{"compound": "PtNiCu2", "space_group": "Cm", "system": "(010) surface, 5.3 Å film", "method": "PBEsol", "remark": "doubtful", "spin polarization near the Fermi level [%]": -64.78}
{"compound": "Pt2Ni2Cd3Sn3", "space_group": "Pm", "method": "MACE-MPA-0 (machine-learned potential)", "heat of formation [eV per atom]": -0.25}
{"compound": "Na3BN2", "space_group": "P21/c", "system": "Hg-on-B substitution (Hg_B), on 1 of 4 sublattice sites", "method": "PBE", "energy of substitution [eV]": 5.62}
{"compound": "In2AlP2Sb", "space_group": "P-3m1", "method": "r²SCAN", "heat of formation [eV per atom]": -0.12}
{"compound": "BaIn2Al2", "space_group": "Imm2", "system": "Si-on-Al substitution (Si_Al) (4-fold site), with 25% silicon", "method": "PBEsol", "density of electronic states g(E) within roughly 0.4 eV on either side of the Fermi level [states/eV per atom]": 0.323}
{"compound": "TaMoS4", "space_group": "P-6m2", "system": "Br-on-S substitution (Br_S) (next to 3 Mo), on 1 of 16 sublattice sites", "method": "MACE-MPA-0 (machine-learned potential)", "remark": "doubtful: it includes the strain energy of another functional's geometry", "energy of substitution [eV]": 1.12}
{"compound": "Tl2AlInSe4", "space_group": "I-42m", "method": "PBEsol", "bulk modulus B [GPa]": 32}
{"compound": "Mg2SnS3", "space_group": "P-3m1", "system": "(10-10) facet, 9.8 Å thick film", "method": "PBEsol", "E_vac − E_VBM [eV]": 4.24}
{"compound": "α-germanium selenide", "method": "optB86b-vdW", "remark": "doubtful: it includes the strain energy of another functional's geometry", "heat of formation [eV per atom]": -0.28, "experiment": "formation enthalpy -50.3 kJ/mol (298.15 K)"}
{"compound": "SrGaAl", "space_group": "P-6m2", "system": "(11-20) facet, 8.7 Å thick film", "method": "LDA", "workfunction [eV]": 3.29}
{"compound": "α-cristobalite silica", "system": "(100) facet, 5.0 Å thick film", "method": "LDA", "CBM depth below vacuum [eV]": 2.24, "experiment": "SiO2 (amorphous): electron affinity 0.9 eV (298 K)"}
{"compound": "ordered Zr0.5Ti0.5Ge", "space_group": "R-3m", "system": "(11-20) facet, 7.6 Å thick film", "method": "LDA", "remark": "doubtful: it includes the strain energy of another functional's geometry", "specific surface energy [J m⁻²]": 2.10}
{"compound": "MoSn2", "space_group": "P6222", "method": "PET-MAD-S 1.6+D3(BJ) (machine-learned potential)", "average volume per atom [Å3/atom]": 19.0}
{"compound": "Ge5SiN8", "space_group": "Pm", "system": "neutral N vacancy (site 2 of 8), 28-atom cell", "method": "PBEsol", "mean radial shift ⟨Δr⟩ of the defect's first neighbours (negative if inward) [Å]": -0.086, "largest host-atom relaxation distance [Å]": 0.221}
{"compound": "Ga2Al2SiO8", "space_group": "C2/m", "method": "PBE", "bulk modulus B [GPa]": 173}
{"compound": "ScTa2NbRe2", "space_group": "Cm", "method": "PBE", "ρ_calc [g/cm^3]": 13.29, "⟨dNN⟩ [Å]": 2.800, "lattice constant a [Å]": 9.284, "b [Å]": 5.295, "cell length c [Å]": 5.485, "lattice angle β of the conventional cell [°]": 126.0}
{"compound": "ordered In0.25Al0.75As", "space_group": "I4/mmm", "system": "(100) facet, 8.1 Å thick film", "method": "LDA", "remark": "doubtful: it includes the strain energy of another functional's geometry", "specific surface energy [J m⁻²]": 0.61}
{"compound": "cubic Rb3Bi", "method": "PET-MAD-S 1.6 (machine-learned potential)", "heat of formation [eV per atom]": -0.47}
{"compound": "magnesium silicide", "system": "thin film exposing the (111) face, ca. 15 Å thick, outermost magnesium exchanged for calcium", "method": "LDA", "CBM depth below vacuum [eV]": 0.40}
{"compound": "LiGaS2", "space_group": "Pna21", "method": "r²SCAN", "lattice constant a [Å]": 6.529, "b [Å]": 7.862, "cell length c [Å]": 6.241, "experiment": "a = 6.516, b = 7.864, c = 6.221 Å (powder X-ray diffraction, on the paper's own axes)"}
{"compound": "ordered In0.2Al0.8P", "space_group": "Cm", "system": "neutral Al self-interstitial (Al_i), 30-atom supercell", "method": "LDA", "remark": "doubtful", "calculated largest energy gap near the Fermi level [eV]": 0.406}
{"compound": "Mn5O8", "space_group": "C2/m", "system": "Fe-on-Mn substitution (Fe_Mn) (site 1 of 3), on 1 of 10 sublattice sites", "method": "PBE", "lattice constant a [Å]": 9.779, "b [Å]": 5.714, "cell length c [Å]": 4.931, "avg. dopant–NN distance (5 neighbors) [Å]": 2.033, "per-atom volume change ΔV/V0 [%]": -0.391}
{"compound": "monoclinic AlGaO3", "method": "TPSS", "electron effective mass [m₀]": 0.30}
{"compound": "SnGeSb4Te8", "space_group": "R-3m", "method": "optB88-vdW", "elastic stiffness constant C13 [GPa]": 20.78, "elastic stiffness constant C33 [GPa]": 37.07, "elastic stiffness constant C44 [GPa]": 23.97, "Poisson's ratio (Voigt–Reuss–Hill average)": 0.236}
{"compound": "Al4P2AsSb", "space_group": "Cm", "system": "(010) facet, 6.1 Å thick film", "method": "PBEsol", "CBM depth below vacuum [eV]": 5.12}
{"compound": "indium monosulfide", "space_group": "P63/mmc", "system": "freestanding sheet, layer count 2", "method": "PBE+D3(BJ)", "energy of cleavage [J m⁻²]": 0.30}
{"compound": "L10 NiCu", "space_group": "P4/mmm", "system": "(101) surface, 8.0 Å film", "method": "MEAM (force field)", "specific surface energy [J m⁻²]": 1.33}
{"compound": "ordered Cd0.5Zn0.5O", "space_group": "Cm", "method": "MACE-MPA-0+D3(BJ) (machine-learned potential)", "average volume per atom [Å3/atom]": 14.2}
{"compound": "PtNiGeSi", "space_group": "Pmc21", "system": "(010) facet, 11.8 Å thick film", "method": "PBEsol", "workfunction [eV]": 4.74}
{"compound": "InSb", "system": "(110) film, about 11 Å thick, with Bi for the outermost Sb", "method": "LDA", "calculated minimum vertical band gap [eV]": 0.461}
{"compound": "CoFe", "space_group": "P-6m2", "system": "(11-20) facet, 6.1 Å thick film", "method": "PBEsol", "calculated bandgap energy [eV]": 0.00, "experiment": "bulk CoFe (phase not stated): band gap 0 eV (metallic, no gap)"}
{"compound": "CoNiAg2Cu4", "space_group": "Pm", "method": "PET-OMat-S (machine-learned potential)", "average volume per atom [Å3/atom]": 13.2}